Calculated properties

At the HSE03 level, Bi2Te3-type In2Te3 (R-3m) shows a computed energy gap of 0.0 eV. In experiments on In2Te3 (F-43m), the band gap is 1.0 eV (298 K).
At the TPSS level, Sr<sub>6</sub>SnO<sub>8</sub> (Fm-3m, no. 225) shows a computed min. direct gap of 2.825 eV.
At the r²SCAN level, Sr<sub>3</sub>PtAl<sub>2</sub>InGe<sub>2</sub> (Amm2, no. 38) (lattice fixed to that of Sr<sub>3</sub>PtAl<sub>2</sub>InSn<sub>2</sub>) shows a near-Fermi-level density of states (DOS, window half-width ≈ 0.2 eV) of 0.430 states/eV per atom.
At the PET-OMat-S (machine-learned potential) level, BaCaAu<sub>2</sub>As<sub>2</sub> (P-3m1, no. 164) shows an elastic constant C<sub>44</sub> of 23.51 GPa, a ν<sub>VRH</sub> of 0.284, a polycrystalline P-wave velocity of 3.493 km/s, a polycrystalline shear wave velocity of 1.918 km/s and a Debye temperature (elastic) of 216.3 K.
At the r2SCAN+rVV10 level, Ge<sub>2</sub>SeTe (Pmn2<sub>1</sub>, no. 31) (biaxial ε<sub>∥</sub> = -1.2%, (010) plane) shows a distance from germanium to the furthest atom in its first coordination sphere of 2.745 Å and a lattice strain perpendicular to the (010) planes of 0.813 %.
According to optB88-vdW, VTiCN (R3m, no. 160) has a V/N of 9 Å³/atom.
According to TM, double perovskite LiLa<sub>2</sub>RuO<sub>6</sub> has a maximum local spin moment of 1.922 Bohr magnetons and a median ħω of optical transitions of 6.067 eV. In the lab, LiLa2RuO6 (P21/c) shows an ordered moment of 2.2 μB (for Ru, give or take 0.2, by neutron diffraction).
At the MACE-MPA-0 (machine-learned potential) level, Ta<sub>3</sub>Ir<sub>4</sub>Co (P4/mmm, no. 123) shows an elastic constant C<sub>44</sub> of 102.7 GPa, a ν<sub>VRH</sub> of 0.349, a polycrystalline P-wave velocity of 4.635 km/s, a polycrystalline shear wave velocity of 2.231 km/s and a Debye temperature (elastic) of 300.0 K.
According to r²SCAN, Zn<sub>5</sub>S<sub>3</sub>Se<sub>2</sub> (Cm, no. 8) has a computed energy gap of 2.3 eV.
At the PBEsol level, PdPtSi<sub>2</sub> (Pmc2<sub>1</sub>, no. 26) shows a bulk modulus B<sub>0</sub> of 183 GPa.
At the PBEsol level, PtAg<sub>3</sub> (I4/mmm, no. 139) shows a computed energy gap of 0.0 eV.
According to PBEsol, TiCrPd<sub>4</sub> (C2/m, no. 12) (remark: not the ground state) has a volumetric mass density of 10.17 g cm⁻³, an average nearest-neighbor distance of 2.678 Å, a lattice parameter along the a axis of 4.632 Å, a cell parameter along the b axis of 8.324 Å, a c-axis lattice parameter of 4.627 Å and a lattice parameter β (conventional cell) of 105.8 deg.